Simulation summary

crystal; symmetry; method; result; observed
Ba2Ir3As4; Fmmm; DFT (r2SCAN); "elastic constant C11 121 GPa; elastic constant C12 66.0 GPa; elastic constant C13 18.1 GPa; elastic constant C22 126 GPa; elastic constant C23 29.0 GPa; elastic constant C33 50.8 GPa"; -
Sc3ZrN3; I-43m, #217; DFT (r2SCAN); electronic DOS at the Fermi energy 0.35 per eV per atom; -
RbGaVF6; P312; r²SCAN+U; "energy above the ground-state hull 19 meV per atom; density 3.54 g/cm³"; -
cubic perovskite YRh3B; -; DFT (r2SCAN); calculated band gap Eg 0.00 eV; band gap 0 eV (a metal, no gap)
Hf2ZrNi4Ge2Si2; Immm, #71; DFT (r2SCAN); "G 113 GPa; Young's modulus 280 GPa; ν 0.24; density 9.33 g/cm³; bulk modulus (K) 178 GPa; universal anisotropy index (5G_V/GR + KV/KR − 6) 0.08"; -
β-uranium sesquinitride; -; DFT (r2SCAN); "U 6d partial density of states at the Fermi level per eV per U atom 0.053; U 5f partial density of states at the Fermi level per eV per U atom 0.80; N 2p partial density of states at the Fermi level per eV per N atom 0.013"; -
CuInCr4Te8; F-43m, #216; r²SCAN+rVV10; "elastic constant C11 85.5 GPa; elastic constant C12 45.4 GPa; elastic constant C44 30.0 GPa"; -
BaGd2CrO5; Immm, #71; hybrid DFT (HSE06); calculated band gap Eg 0.00 eV; -
Ti4MnIr5; P4/mmm; DFT (r2SCAN); "Ti 3d PDOS per atom integrated over occupied states 2.8; barycentre of the filled part of the Ti 3d band referenced to the Fermi energy -3.33 eV; Mn 3d PDOS per atom integrated over occupied states 5.5; barycentre of the filled part of the Mn 3d band referenced to the Fermi energy -3.23 eV; Ir 5d PDOS per atom integrated over occupied states 8.0; barycentre of the filled part of the Ir 5d band referenced to the Fermi energy -3.84 eV"; -
Sr2Y2Sn2O; I4/mmm, #139; DFT (r2SCAN); "free-carrier plasma frequency 1.03 eV; square root of the mean-square Fermi velocity 4.57 ×10⁵ m/s; interconnect figure of merit ρλ 244 ×10⁻¹⁶ Ω m²; lowest Drude plasma frequency 0.31 eV; plasma frequency along the direction where it is highest 1.25 eV; product of resistivity and electron mean free path along the most favourable axis 174 ×10⁻¹⁶ Ω m²"; -
RuGa3; P4_2/mnm, #136; DFT (r2SCAN); splitting of the top two valence bands 0.00 eV; -
Fr3BAsP; Cc, #9; r²SCAN+rVV10; "average Bader volume per Fr atom 44.6 Å3; average Bader volume per B atom 17.1 Å3; average Bader volume per As atom 43.6 Å3; average Bader volume per P atom 39.0 Å3"; -
Ba3GaSn2O9; P-3m1, #164; DFT (r2SCAN); "Ba 5p PDOS per atom integrated over occupied states 5.9; barycentre of the filled part of the Ba 5p band referenced to the Fermi energy -10.06 eV; Ga 4s PDOS per atom integrated over occupied states 0.5; barycentre of the filled part of the Ga 4s band referenced to the Fermi energy -5.91 eV; Ga 4p PDOS per atom integrated over occupied states 0.8; barycentre of the filled part of the Ga 4p band referenced to the Fermi energy -3.50 eV"; -
BaAgF5; P-1, #2; DFT (r2SCAN); "average Bader volume per Ag atom 13.2 Å3; average Bader volume per Ba atom 24.0 Å3; average Bader volume per F atom 13.9 Å3"; -
RbFeTe2; C2/c, #15; r²SCAN+rVV10; "mean net atomic charge of Rb from Bader analysis 0.80 e; mean net atomic charge of Fe from Bader analysis 0.70 e; mean net atomic charge of Te from Bader analysis -0.75 e"; -
Mg2PdCu; P4/mmm; DFT (r2SCAN); "R(450 nm) 65 %; R(550 nm) 62 %; R(633 nm) 77 %; R(650 nm) 78 %"; -
La6ZnSi2; Immm; DFT (r2SCAN); "average Bader volume per La atom 30.1 Å3; average Bader volume per Zn atom 35.1 Å3; average Bader volume per Si atom 28.9 Å3"; -
CaFe2I8; C2/m, #12; r²SCAN+U+rVV10 shifted to the HSE06 gap; "real part of the refractive index for E ∥ b at 589 nm 2.39; principal index of refraction at λ = 589 nm with vibration direction 30° from c 2.57; refractive index n at 33° from [100] (λ = 589 nm) 2.91"; -
Li3PaBr2Cl6; C2/m; r²SCAN+rVV10; splitting of the top two valence bands 0.00 eV; -
Hg3Tl4S2; C2/m, #12; r²SCAN+rVV10; "Hg 5d PDOS per atom integrated over occupied states 9.9; barycentre of the filled part of the Hg 5d band referenced to the Fermi energy -7.05 eV; Tl 6s PDOS per atom integrated over occupied states 1.8; barycentre of the filled part of the Tl 6s band referenced to the Fermi energy -5.37 eV; Tl 6p PDOS per atom integrated over occupied states 1.4; S 3p PDOS per atom integrated over occupied states 4.6"; -
ZnGa2Te4; I-42m; r²SCAN+rVV10; "mean net atomic charge of Zn from Bader analysis 0.55 e; mean net atomic charge of Ga from Bader analysis 0.69 e; mean net atomic charge of Te from Bader analysis -0.48 e"; -
AcCoIO6; P312; DFT (r2SCAN); "average Bader volume per Co atom 9.2 Å3; average Bader volume per Ac atom 22.8 Å3; average Bader volume per I atom 8.5 Å3; average Bader volume per O atom 14.6 Å3"; -
KTl2AlF6; Fm-3m, #225; DFT (r2SCAN); volume per atom 16.2 Å3/atom; -
TaNbNiP; P2_1/m, #11; DFT (r2SCAN); "minimum nickel–phosphorus bond distance d_min 2.18 angstrom; minimum niobium–phosphorus bond distance d_min 2.57 angstrom; minimum tantalum–nickel bond distance d_min 2.58 angstrom"; -
Pt8InGa2; C2/m, #12; DFT (r2SCAN); volume per atom 15.6 Å3/atom; -
Ag3Zn; P63/mmc; DFT (r2SCAN); electronic DOS at the Fermi energy 0.24 per eV per atom; -
ZrNiBC; P4/nmm, #129; DFT (r2SCAN); formation energy per atom -0.70 eV per atom; -
Cs2Au2PaTe4; C2/m, #12; r²SCAN+rVV10; formation energy per atom -0.91 eV per atom; -
difluorochloronium tetrafluoroborate; P2_1/c, #14; hybrid DFT (HSE06); "calculated direct band gap 5.67 eV; calculated SOC-corrected band gap 5.66 eV"; -
AmHP4O12; P-1, #2; DFT (r2SCAN); "minimum hydrogen–oxygen bond distance d_min 1.00 angstrom; minimum phosphorus–oxygen bond distance d_min 1.47 angstrom; minimum americium–oxygen bond distance d_min 2.35 angstrom"; -
TiRh2Al8; Immm, #71; DFT (r2SCAN); bulk modulus 130 GPa; -
PtZn4; Im-3m, #229; DFT (r2SCAN); "absorptive part of the interband relative permittivity at 0.5 eV 0.82; absorptive part of the interband relative permittivity at 0.75 eV 0.28; absorptive part of the interband relative permittivity at 1 eV 0.11; absorptive part of the interband relative permittivity at 1.25 eV 3.6; absorptive part of the interband relative permittivity at 1.5 eV 22; absorptive part of the interband relative permittivity at 2 eV 51"; -